DFT results

Calculations on Cs2Sn2Br3I3 [Pmmm] with HSE06@PBE yield a theoretical minimum direct band gap of 0.921 eV. Experimentally, Cs2Sn2Br3I3 (alloy, Pm-3m) has a band gap of 1.56 eV (diffuse reflectance).